Simulation summary

Within PBEsol, orthorhombic scandium cobalt boride ScCo2B2 (Fddd, no. 70) (remark: doubtful: it relaxed to a cell whose proportions differ from the given one's by over 8%) is found to have an average volume per atom of 10.8 Å^3/atom.
Within PET-MAD-S 1.6 (machine-learned potential), trigonal niobium titanium ruthenium nitride NbTi2RuN4 (P3m1, no. 156) is found to have a bulk modulus of 261 GPa.
tetragonal MgAgAuGeS4 (I-4, no. 82) was studied in MACE-MPA-0 (machine-learned potential), where its highest Γ-point phonon frequency of the simulation cell equals 323.9 1/cm.
Within r2SCAN, Sc2GeSe (R-3m) (remark: without LO-TO splitting) is found to have an ω_max(Γ) of 262 1/cm.
rhombohedral Te2As2S (R-3m, no. 166) (P = 2 GPa) was studied in ωB97X, where its computed minimum vertical band gap equals 4.985 eV.
Within HSEsol, tetragonal copper zinc selenide Cu5ZnSe (P4/mmm, no. 123) is found to have an average volume per atom of 13.5 Å^3/atom.
Within HSE06+BSE, wolframite-type gallium tantalate (uniaxially strained by +0.5% along [100]) is found to have a BSE refractive index at 589 nm of 2.264.
Within TASK, LaSbS2F2 (Pmn21) (+1.5% biaxial strain in the (001) plane) is found to have a computed band gap Eg of 2.63 eV.
tetragonal ZrCuGeSi (P4/nmm, no. 129) was studied in SevenNet-l3i5 (machine-learned potential), where its G_Hill equals 51.19 GPa, its Young's modulus (Voigt–Reuss–Hill average) equals 134.7 GPa, its c11 equals 187.1 GPa, its c12 equals 93.40 GPa, its c13 equals 96.90 GPa and its c33 equals 153.6 GPa.
rhombohedral In7As2Sb5 (R3m, no. 160) (uniaxial [11-20] strain of +1.5%, laterally clamped) was studied in r2SCAN, where its strain energy equals 1.810 meV atom⁻¹ and its uniaxial stress (+ tensile, − compressive) equals 1.166 GPa.
Within HSE12, MgLaY (I4mm) is found to have an average volume per atom of 31.9 Å^3/atom.
Within rev-vdW-DF2, triclinic CdIn2SeTe3 (P1, no. 1) (remark: doubtful: it includes the strain energy of another functional's geometry) is found to have an enthalpy of formation of -0.37 eV/atom.
Within HSE06, 4H-zinc sulfide is found to have an average volume per atom of 20.0 Å^3/atom. Measurements on it find a volume of 19.81 Å³/atom (4-layer polytype, diffraction).
Within HSE06+D3, monoclinic Br2ICl (C2/m, no. 12) ((001) plane strained biaxially by -1.5%) is found to have a cell length a of 16.85 Å, a lattice parameter b of 7.049 Å, a length of lattice vector c of 5.136 Å, a mass density of 3.670 g cm⁻³, an average nearest-neighbor distance ⟨dNN⟩ of 2.502 Å and a shortest Br–neighbor distance in the first coordination shell of 2.376 Å.
Within MS0, A15 Nb3Pt (Pm-3n, no. 223) is found to have an average volume per atom of 17.0 Å^3/atom. In experiments on it, the volume is 16.96 Å³/atom (diffraction).
Rh2In3 (P-3m1) (at 4 GPa) was studied in r2SCAN, where its computed band gap Eg equals 0.00 eV.